Compound  Space group  System  experiment  Theory  Remark  Result
CsCl-type TlI  Pm-3m  -  zone-centre TO phonon 52 cm⁻¹ (CsCl type)  optB86b-vdW  -  zone-center transverse-optic mode frequency ω_TO 35.2 1/cm
C14 TiCr2  -  -  -  OFR2  -  rigidity modulus μ of the isotropic aggregate 78.1 GPa; orientation-averaged Young's modulus 209 GPa; ν_iso 0.338; elastic constant C11 342 GPa; elastic constant C12 152 GPa; elastic constant C13 159 GPa
FePS3  C2/m  -  -  vdW-DF2  -  formation energy from the elements -0.28 eV/atom
melilite-type Sr2CdGe2OS6  -  -  band gap 3.62 eV (tetragonal)  PBEsol  -  calculated direct gap E_g^dir 2.41 eV
wurtzite aluminium nitride  P63mc  -  formation enthalpy -318.6 kJ/mol (hexagonal)  B3LYP  -  formation energy from the elements -1.69 eV/atom
cubic BaTiO3  Pm-3m  -  BaTiO3 (P4mm): formation enthalpy -1653 kJ/mol (298 K)  MACE-MPA-0 (a learned potential that was trained on PBE), at its own relaxed structure and not DFT's  -  formation energy from the elements -3.01 eV/atom
chalcopyrite manganese germanium phosphide  -  -  -  PBEsol  -  cell parameter along the c axis 10.374 Å
Li4GeS4  Pnma  on the r2SCAN structure  band gap 4.13 eV (orthorhombic)  HISS  -  calculated electronic band gap 4.09 eV
Cr5B3  I4/mcm  -  volume 9.91 Å³/atom (diffraction)  r2SCANh  -  volume 9.2 Å³ per atom
orthorhombic terbium manganite  -  -  ordered moment 3.9 μB (single crystal, for Mn, 15 K, neutron diffraction)  AM05  4f moments left out  spin magnetic moment μ_S on the manganese atom 2.96 μB
Ba  Im-3m  -  shear modulus 4.86 GPa, Young's modulus 12.4 GPa (BCC, 298 K), Poisson's ratio 0.28 (bcc, polycrystal, derived from measured elastic moduli), C11 12.6 GPa (single crystal)  r2SCAN  -  rigidity modulus μ of the isotropic aggregate 5.87 GPa; orientation-averaged Young's modulus 14.3 GPa; ν_iso 0.219; elastic constant C11 12.6 GPa; elastic constant C33 12.6 GPa
trigonal caesium hexafluorohafnate  P-3m1  -  -  revPBE+D3  -  ω_max(Γ) with LO-TO splitting 552 1/cm
green phase BaTm2CuO5  -  -  -  HSEsol  -  electronic contribution to the dielectric constant 4.24
demicheleite-(I) (bismuth thioiodide)  -  structure from r2SCAN with the rVV10 vdW correction  smallest direct gap 1.63 eV (room-temperature photoluminescence peak)  DD-r2SCANH with spin-orbit coupling  -  calculated direct gap E_g^dir 1.86 eV
yellow-phase caesium tin iodide  Pnma  -  -  rVV10  -  calculated electronic band gap 1.94 eV
PbBi2S4  Pnma  -  -  PBE0  it relaxed far from the starting structure  rigidity modulus μ of the isotropic aggregate 18.1 GPa; orientation-averaged Young's modulus 44.7 GPa; ν_iso 0.235; elastic constant C11 34.3 GPa; elastic constant C12 14.8 GPa; elastic constant C13 0.3 GPa